Sc2Hf2CoIrCu2 in P-4m2, (100) biaxial strain, ε = +1.5% by DFT (r2SCAN) → cell parameter along the c axis 6.510 Å, density 10.28 g/cm3, mean distance to the closest neighbouring atom 2.749 Å, min. Hf–1NN distance 2.734 Å, distance from hafnium to the furthest atom in its first coordination sphere 3.336 Å, strain perpendicular to the (100) plane -1.415 %
SrMgCoGa2 in P4/mmm, AFM stacking of FM (100) layers by DFT (PBEsol) → cell parameter along the c axis 4.602 Å, density 5.103 g/cm3, mean distance to the closest neighbouring atom 2.508 Å
Sn3S2Se2Te2 in P3m1 by r2SCAN+D3(BJ) (remark: doubtful) → cell parameter along the c axis 18.99 Å
Ag4In3Sn3 in P3m1 by DFT (r2SCAN) (remark: doubtful) → cell parameter along the c axis 13.55 Å
Pt3NiS8 in R-3m, (10-10) biaxial strain, ε = +1.6% by HSE06+D3 → cell parameter along the c axis 16.90 Å, density 6.329 g/cm3, mean distance to the closest neighbouring atom 2.307 Å, min. S–1NN distance 2.263 Å, distance from sulfur to the furthest atom in its first coordination sphere 2.374 Å, strain perpendicular to the (10-10) plane -0.548 %
LaFeSi in P4/nmm, (100) biaxial strain, ε = -1.5% by DFT (r2SCAN) → cell parameter along the c axis 7.128 Å, density 6.280 g/cm3, mean distance to the closest neighbouring atom 2.518 Å, min. Si–1NN distance 2.293 Å, distance from silicon to the furthest atom in its first coordination sphere 2.318 Å, strain perpendicular to the (100) plane 0.771 % [experimental value: unstrained LaFeSi (tetragonal layered 111-type, P4/nmm): a = 4.11, c = 7.16 Å (powder X-ray diffraction)]
TaP in I41md, (100) biaxial strain, ε = +3% by DFT (r2SCAN) → cell parameter along the c axis 11.76 Å, density 10.77 g/cm3, mean distance to the closest neighbouring atom 2.555 Å, min. P–1NN distance 2.552 Å, distance from phosphorus to the furthest atom in its first coordination sphere 2.581 Å, strain perpendicular to the (100) plane -2.231 % [experimental value: unstrained TaP (I41md): density = 11.1 g/cm³; unstrained TaP (body-centred tetragonal, non-centrosymmetric, I41md): a = 3.32, c = 11.34 Å (single crystal, 300 K, x-ray diffraction)]
rhombohedral graphite (C), uniaxially strained by -0.75% along [11-20] by r2SCAN+rVV10 → cell parameter along the c axis 10.02 Å, density 2.298 g/cm3, mean distance to the closest neighbouring atom 1.412 Å, min. C–1NN distance 1.412 Å, distance from carbon to the furthest atom in its first coordination sphere 1.419 Å, mean transverse strain ε_trans 0.031 % [experimental value: unstrained C (graphite, rhombohedral (β), R-3m): a = 2.46, c = 10.1 Å (hexagonal axes); unstrained C (phase not stated): density = 3.51 g/cm³]
Mg5ZnS2Te4 in P3m1 by DFT (PBEsol) (remark: doubtful) → cell parameter along the c axis 21.34 Å
scheelite-type RbReO4, (100) biaxial strain, ε = +1% by DFT (r2SCAN) → cell parameter along the c axis 13.11 Å, density 4.905 g/cm3, mean distance to the closest neighbouring atom 1.929 Å, min. Rb–1NN distance 2.924 Å, distance from rubidium to the furthest atom in its first coordination sphere 2.998 Å [experimental value: unstrained RbReO4 (H0_4, I41/a): a = 5.815, c = 13.193 Å, density = 4.99 g/cm³]
Ba4BiO6 in R-3c, +2.4% biaxial strain in the (10-10) plane by DFT (r2SCAN) → cell parameter along the c axis 13.29 Å, density 6.584 g/cm3, mean distance to the closest neighbouring atom 2.464 Å, min. O–1NN distance 2.286 Å, distance from oxygen to the furthest atom in its first coordination sphere 2.300 Å, strain perpendicular to the (10-10) plane -2.253 %
Al3VC2P2 in P-3m1 by DFT (r2SCAN) (remark: doubtful) → cell parameter along the c axis 22.75 Å